First-principles data

According to PBE+U, VTi2Tl6F18 (space group No. 164) has a largest spin moment on one atom of 0.990 μB.
At the PBE+U level, CsRb2Co2F9 (space group P63/mmc) shows a largest spin moment on one atom of 3.230 μB.
According to PBE+U, VNiPb2O6 (space group No. 12) has a largest spin moment on one atom of 1.780 μB.
According to HSE03, V3TiO8 (space group No. 65) has a largest spin moment on one atom of 0.823 μB.
At the DFT-PBE level, Lu12FeNi2Al2 (space group I4/mmm) shows a largest spin moment on one atom of 0.020 μB.
At the rev-vdW-DF2 level, tetragonal perovskite VPbO3 shows a largest spin moment on one atom of 0.890 μB.
At the DFT-PBE level, ScBi2FeO6 (space group R3) shows a largest spin moment on one atom of 3.951 μB.
According to DFT-PBE, Sc4Zr2Ni2In (space group Immm) has a largest spin moment on one atom of 0.000 μB.
According to DFT-r2SCAN, Cr2V2O5F7 (space group No. 5) has a largest spin moment on one atom of 2.590 μB.
According to DFT-r2SCAN, FeB2O4F (space group No. 1) has a largest spin moment on one atom of 4.150 μB.
At the DFT-PBEsol level, La2CoTiO6 (space group P4/mmm) (remark: doubtful) shows a largest spin moment on one atom of 0.619 μB. When La2CoTiO6 (P21/c) is measured, the ordered moment is 2.88 μB (for Co, 1.5 K, neutron powder diffraction).
At the DFT-PBEsol level, a sheet of CoC2N2S2 (+3% uniaxial strain in its plane, at right angles to a shortest lattice vector) shows a largest spin moment on one atom of 0.818 μB.
At the PBE+U level, V2MnBa2O9 (space group No. 4) shows a largest spin moment on one atom of 3.090 μB.
At the DFT-PBE level, Ni3PdMg10 (space group No. 194) shows a largest spin moment on one atom of 0.000 μB.
According to DFT (LDA), a 2D form of VS2 has a largest spin moment on one atom of 0.000 μB.
At the r²SCAN+rVV10 level, Nd2NiO4 (space group I4/mmm) (at 9 GPa) (remark: not the ground state) shows a largest spin moment on one atom of 2.971 μB. In experiments on Nd2NiO4 (low-temperature tetragonal (LTT) Ruddlesden-Popper, P42/ncm) at ambient pressure, the ordered moment is 3.2 μB (powder, for Nd, 1.5 K, earlier experiment).
At the DFT-PBE level, TiFe2BaO6 (space group No. 146) ([0001] axis strained uniaxially by +2%) shows a largest spin moment on one atom of 3.523 μB and a hole mass (harmonic mean over directions) of 1.734 m_e.
According to DFT-PBEsol, SnMn2S4 (space group No. 65) ((001) in-plane biaxial strain of +2.4%, no out-of-plane cell relaxation) has a largest spin moment on one atom of 4.139 μB, an energy relative to the unstrained cell of 7.586 meV/atom and a mean in-plane stress, positive in tension of 2.754 GPa.
At the DFT (LDA) level, MnO2 (space group No. 102) (pressurized to 12 GPa) shows a largest spin moment on one atom of 2.577 μB. Measurements on MnO2 (P42/mnm) at ambient pressure find an ordered moment of 2.34 μB (for Mn).
According to rev-vdW-DF2, tetragonal FeBiO3 (pressurized to 1 GPa) has a largest spin moment on one atom of 3.643 μB. Measurements on FeBiO3 (R3c) find an ordered moment of 3.9 μB (for Fe, give or take 0.2, including the spin that spreads onto neighbouring oxygen, at 5 K, by inelastic neutron scattering, on a single crystal).
At the PBE+U level, Ni2BaAs2O8 (space group No. 148) shows a largest spin moment on one atom of 1.790 μB. In the lab, it shows an ordered moment of 2 μB (for Ni, 4.2 K, neutron diffraction).
At the DFT-r2SCAN level, VHfO4 (space group No. 65) ([001] axis strained uniaxially by +1.5%) shows a largest spin moment on one atom of 1.020 μB.
According to DFT-r2SCAN, double perovskite MoMnBa2O6 has a largest spin moment on one atom of 4.456 μB. Experimentally, MoMnBa2O6 (Fm-3m) has an ordered moment of 3.87 μB (for Mn, 1.5 K, neutron powder diffraction).
At the DFT-PBEsol level, Sb2RuAlO6 (space group No. 12) (pressurized to 3 GPa) (remark: doubtful) shows a largest spin moment on one atom of 0.425 μB.
At the DFT-PBEsol level, RuLaBa2O6 (space group No. 148) shows a largest spin moment on one atom of 1.945 μB. In experiments on RuLaBa2O6 (P-1), the ordered moment is 1.96 μB (powder, for Ru, neutron diffraction).
At the DFT (LDA) level, NaCrSe2 (space group R-3m) (+1% biaxial strain in the (0001) plane) shows a largest spin moment on one atom of 2.894 μB, an energy relative to the unstrained cell of 1.423 meV/atom and a mean in-plane stress, positive in tension of 1.210 GPa. Measurements on unstrained NaCrSe2 (R-3m) find an ordered moment of 2.36 μB (for Cr, powder neutron diffraction).
At the DFT-HSE06 level, MoCrTi4N6 (space group No. 12) shows a largest spin moment on one atom of 2.273 μB.
At the PBE+U level, La2CoTi3O10 (space group I-4m2) shows a largest spin moment on one atom of 2.750 μB.
According to DFT-PBE, Gd2O2Te (space group No. 139) has a largest spin moment on one atom of 6.766 μB.
According to PW91, V3MnLi2O8 (space group No. 160) (pressurized to 8 GPa) has a largest spin moment on one atom of 4.167 μB.
At the DFT-r2SCAN level, SrMn2SbBi (space group No. 156) shows a largest spin moment on one atom of 4.008 μB.
At the DFT-PBEsol level, hexagonal GdCl3 ([0001] axis strained uniaxially by -1%) shows a largest spin moment on one atom of 6.791 μB, an energy relative to the unstrained cell of 0.288 meV/atom and a uniaxial stress, positive in tension of -0.396 GPa.